Computed values

monoclinic Bi$_{4}$AsTe$_{4}$I (C2/m); PBE+D3(BJ); shortest distance from I to its first shell of neighbours 3.259 Å; longest distance from I to its first shell of neighbours 3.320 Å
hexagonal LuCo$_{3}$P$_{2}$ (P6/mmm); PET-OMat-S (machine-learned potential); volume 12.9 Å³/atom
HfZr2NbO8 (P-4m2), -3% biaxial strain in the (110) plane; DFT-PBEsol (remark: doubtful); density of states within about 0.4 eV of the Fermi level 0.246 states/eV per atom
monoclinic SnCSi$_{2}$O$_{8}$ (C2); DFT (LDA); mean electron effective mass 0.66 m_e
WMoTe$_{4}$, ultrathin sheet; hybrid DFT (HSE06); electron affinity 3.38 eV
tetragonal Sr$_{2}$ZrSnO$_{6}$ (I4/m), under 6 GPa; DFT (r2SCAN); theoretical smallest direct gap 5.089 eV
tetragonal ThOs$_{2}$Ge$_{2}$ (I4/mmm); DFT (r2SCAN); lattice constant a 4.305 Å; lattice constant c 9.924 Å; density 13.69 g/cm³; mean distance to the nearest neighbour 2.624 Å
trigonal HfTi$_{4}$Se$_{10}$ (P$\bar{3}$m1), under 1.5 GPa; LDA (VWN); density of states within about 0.4 eV of the Fermi level 0.316 states/eV per atom
trigonal NbWC (P3m1); DFT-PBEsol; elastic Debye temperature 506.8 K
orthorhombic VCr$_{3}$C$_{4}$ (Pmmm); DFT-PBE; theoretical band gap 0.00 eV
cubic Al$_{3}$GaN$_{4}$ (Pm$\bar{3}$m); LAK; volume 8.6 Å³/atom
B1 NaH; TPSS; theoretical smallest direct gap 5.089 eV
tetragonal InGaY$_{2}$N$_{4}$ (P$\bar{4}$2m), under biaxial strain of +1.5% in the (100) plane; PBE0@PBE; theoretical smallest direct gap 2.214 eV
hexagonal MoHf$_{2}$C$_{3}$ (P6$_{3}$mc); PET-OMat-S (machine-learned potential); volume 14.7 Å³/atom
hexagonal CoAg (P$\bar{6}$m2), FM ordering; SCAN; density of states within about 0.4 eV of the Fermi level 0.564 states/eV per atom; spin polarisation near the Fermi level -53.32 %; largest spin moment on one atom 2.029 μB
ZrTiCl8 (P2), +1% biaxial strain in the (001) plane; r2SCAN+D3(BJ); longest distance from Ti to its first shell of neighbours 2.573 Å; strain normal to the (001) plane -0.354 %
cubic LiAuGa$_{2}$ (Fm$\bar{3}$m); DFT (r2SCAN); density of states within about 0.2 eV of the Fermi level 0.245 states/eV per atom; mean Fermi velocity 11.24 10⁵ m/s; shear modulus (Hill average) 13.50 GPa; Young's modulus (Hill average) 38.36 GPa; elastic constant C11 82.88 GPa; elastic constant C12 80.09 GPa
ZrAg5Sn2 (Pmm2), -2% biaxial strain in the (100) plane; DFT (LDA); density of states within about 0.2 eV of the Fermi level 0.425 states/eV per atom; energy relative to the unstrained cell 8.644 meV/atom; mean in-plane stress, positive in tension -3.932 GPa
trigonal MgZnO$_{2}$ (P3m1); DFT-PBEsol; lowest optical phonon at the zone centre (negative if imaginary) 131.1 cm⁻¹; mean electronic relative permittivity 3.802; long-wavelength refractive index (mean over directions) 1.950
rhombohedral ScInGa$_{2}$O$_{6}$ (R3), under biaxial strain of -1.5% in the (0001) plane; DFT-PBE; theoretical band gap 3.08 eV
tetragonal RhIrAl$_{2}$ (P4/mmm); DFT-PBE; density of states within about 0.2 eV of the Fermi level 0.273 states/eV per atom; mean Fermi velocity 4.498 10⁵ m/s; shear modulus (Hill average) 96.14 GPa; Young's modulus (Hill average) 250.7 GPa; elastic constant C11 310.4 GPa; elastic constant C12 161.5 GPa
Na2MnCoAs2 (P-4m2); WC (remark: doubtful); density of states within about 0.2 eV of the Fermi level 0.623 states/eV per atom; spin polarisation near the Fermi level 12.91 %; largest spin moment on one atom 2.693 μB
monoclinic Y$_{2}$HfGeO$_{7}$ (Cm); PW91; theoretical band gap 4.36 eV
tetragonal K$_{2}$SbBiO$_{6}$ (P4/mmm), under 4 GPa; WC; density of states within about 0.2 eV of the Fermi level 0.353 states/eV per atom
trigonal HfSSe (P3m1), strained +1.5% in shear between [1$\bar{1}$00] and [11$\bar{2}$0]; PBE+D3(BJ); lowest optical phonon at the zone centre (negative if imaginary) 110.3 cm⁻¹
WMoS4, sheet; TPSS; ionization energy 5.85 eV
fcc Ca (Fm$\bar{3}$m); PET-MAD-S 1.6 (machine-learned potential); volume 43.1 Å³/atom; vs lab value: volume = 43.93 Å³/atom (298 K, diffraction)
rhombohedral Li$_{2}$HCl (R$\bar{3}$m), +1% strain applied along the [1$\bar{1}$00] axis; MACE-MPA-0 (machine-learned potential); energy relative to the unstrained cell 0.100 meV/atom; uniaxial stress, positive in tension 0.221 GPa
MgSiO3 (C2/m), -3% biaxial strain in the (100) plane; MACE-MPA-0 (machine-learned potential); volume 10.5 Å³/atom; vs lab value: unstrained MgSiO3 (Pbca): volume = 10.41 Å³/atom (diffraction)
monoclinic Ge$_{2}$BiIn$_{3}$Te$_{8}$ (Pm); hybrid DFT (HSE06); theoretical band gap 0.00 eV
SnPtS$_{2}$Se$_{2}$, ultrathin sheet, -1.2% in-plane biaxial strain; HSEsol (remark: doubtful); ionization energy 6.46 eV
ScTlS2 (P63/mmc), -1% biaxial strain in the (10-10) plane; DFT (r2SCAN); static dielectric constant 25.7